DFT results

At the MACE-MPA-0 (machine-learned potential) level, NiSi3P4 (space group I-42m) shows a volume per atom of 17.4 A^3/atom. As measured, it has a volume of 17.22 Å³/atom (diffraction).
According to PBE+SOC, zinc blende silver(I) iodide (initially I-4m2) has a volume per atom of 37.3 A^3/atom. As measured, it has a volume of 34.31 Å³/atom (diffraction).
At the PBE+D3(BJ) level, rock-salt SiC (space group Fm-3m) (+3.6% uniaxial strain along [111]) shows a volume per atom of 8.4 A^3/atom. Measurements on unstrained SiC (R3m) find a volume of 10.35 Å³/atom (diffraction).
According to PET-OMAD-S (machine-learned potential), Cd2ZnSe3 (space group I-4m2) has a volume per atom of 26.1 A^3/atom.
At the CHGNet 0.3.0 (machine-learned potential) level, TaMn2 Laves phase (+0.8% equibiaxial strain in (0001)) shows a volume per atom of 13.2 A^3/atom. When unstrained TaMn2 (P63/mmc) is measured, the volume is 13.26 Å³/atom (diffraction).
At the AM05 level, ThAu (space group Cmcm) shows a volume per atom of 25.0 A^3/atom.
According to PET-MAD-S 1.6 (machine-learned potential), Cs2AuSbCl6 (space group P4/mmm) has a volume per atom of 32.0 A^3/atom.
According to SevenNet-0 (machine-learned potential), Ni6BSi2 (space group P-62m) (+0.5% biaxial strain in the (0001) plane) has a volume per atom of 10.3 A^3/atom. Experiment gives unstrained Ni6BSi2 (P-62m) a volume of 10.38 Å³/atom (diffraction).
According to DFT-PBE, CdHgSbCl (space group P3m1) (pressure: 0.5 GPa) has a volume per atom of 34.8 A^3/atom.
According to DFT-PBEsol, AgEuHfWO6 (space group F-43m) has a volume per atom of 12.7 A^3/atom.
At the MACE-MPA-0 (machine-learned potential) level, Si2GeSn (space group P-4m2) shows a volume per atom of 24.5 A^3/atom.
At the DFT-r2SCAN level, wurtzite BeSe (space group P63mc) shows a volume per atom of 17.3 A^3/atom.
At the DFT-PBE level, CsHfF3 (space group Pm-3m) shows a volume per atom of 17.9 A^3/atom.
According to PBE+D3(BJ), InGaSSe (space group P-6m2) has a volume per atom of 25.1 A^3/atom.
According to RPBE, Au3In3N2Sb2 (space group P4mm) (pressure: 0.5 GPa) has a volume per atom of 22.2 A^3/atom.
At the DFT-PBEsol level, WMoGeSi3 (space group Cm) (uniaxial strain ε = +4.5% along [100]) shows a volume per atom of 14.1 A^3/atom.
At the DFT-PBEsol level, Ba3SrTe4 (space group Pm-3m) (uniaxial strain ε = -2% along [110]) shows a volume per atom of 40.2 A^3/atom.
At the DFT-PBE level, In2GaAlSb4 (space group Fmm2) shows a volume per atom of 33.2 A^3/atom.
At the DFT-PBEsol level, AuNiSn2 (space group P3m1) shows a volume per atom of 19.5 A^3/atom.
At the DFT-PBE level, klockmannite CuSe (space group P63/mmc) shows a volume per atom of 20.5 A^3/atom. Experimentally, it has a volume of 19.31 Å³/atom (diffraction).
At the rev-vdW-DF2 level, V2WMoTe8 (space group P3m1) (+0.5% biaxial strain in the (0001) plane) shows a volume per atom of 25.4 A^3/atom.
According to PBE+U, Li4Eu7Hg4Ge10 (space group Cmmm) has a volume per atom of 23.7 A^3/atom.
At the DFT-PBE level, SnGeO4 (space group Cmmm) shows a volume per atom of 11.2 A^3/atom.
According to revPBE+D3(BJ), In2AlN3 (space group P-3m1) (pressure: 4 GPa) has a volume per atom of 10.9 A^3/atom.